At the PET-OMat-S (machine-learned potential) level, Ti3CN2 (space group No. 11) ((001) biaxial strain, ε = -2%) shows a cell volume per atom of 9.5 A^3/atom. At the r²SCAN level, Co3Pt2Si10 (space group No. 139) ((100) biaxial strain, ε = -0.5%) shows a density of states within about 0.4 eV of the Fermi energy of 0.214 states/eV per atom, an energy relative to the unstrained structure of 0.745 meV per atom and a half-trace of the in-plane stress tensor (compression negative) of -1.633 GPa. According to SevenNet-l3i5 (machine-learned potential), hexagonal YGaO3 (space group No. 185) has a heat of formation of -2.71 eV per atom. At the GGA-PBE level, HfTi2C3 (space group No. 12) (-2% [100] uniaxial strain) shows a cell volume per atom of 10.9 A^3/atom. At the HSE level, LiAgS (space group No. 216) shows a computed smallest valence-to-conduction band gap at the same k-point of 1.643 eV. According to optB86b-vdW, P (space group Cmce) (at 1 GPa) has a cell volume per atom of 18.4 A^3/atom. When P (Cmce) at ambient pressure is measured, the volume is 19.03 Å³/atom (293 K, diffraction). According to PET-OMat-S (machine-learned potential), B4SbN3 (space group No. 215) has a cell volume per atom of 8.8 A^3/atom. According to DFT-LDA, a sheet of Mo3S4Se2 (+0.5% in-plane biaxial strain) has an average nearest-neighbour interatomic distance of 2.406 Å, a thickness excluding van der Waals radii of 3.258 Å, a shortest Se–X distance (X in the first shell) of 2.499 Å and a longest Se bond length in the first coordination shell of 2.504 Å. At the PBE+rVV10L level, Co6PtNi (space group No. 123) shows a density of states within about 0.2 eV of the Fermi energy of 1.130 states/eV per atom, a spin polarization around the Fermi energy of -71.83 % and a largest local magnetic moment (spin contribution) of 1.732 μB. According to PBE+D3(BJ), ordered AgCl0.5Br0.5 (space group No. 74) (remark: doubtful: it includes the strain energy of another functional's geometry) has a heat of formation of -0.48 eV per atom. At the GGA-PBEsol level, NbTaV2Si4 (space group No. 47) (pressure: 4 GPa) shows a lattice parameter a of 3.329 Å, a cell length b of 4.388 Å, a c-axis lattice parameter of 7.551 Å, a ρ of 7.348 g/cc, an average nearest-neighbour interatomic distance of 2.493 Å and a shortest V–X distance (X in the first shell) of 2.468 Å. According to HSEsol, MnSe (space group No. 166) has a net magnetic moment μ of 0.00 μB per atom.